## Cu2BaGeS3Se (P1), -2% biaxial strain in the (100) plane
HSE results
calculated E_gap: 1.78 eV

## Cd3Be2Te5 (I-4m2)
HSE results
calculated minimum direct band gap: 2.188 eV

## HfO2 (Pca21), -4.5% uniaxial strain along [001]
GGA-PBEsol results
volume per atom: 10.6 Å³/atom
observed: unstrained HfO2 (P21/c): volume 11.53 Å³/atom (diffraction)

## ZrZn6O8 (Fm-3m)
GGA-PBEsol results
m_e*: 0.21 m_e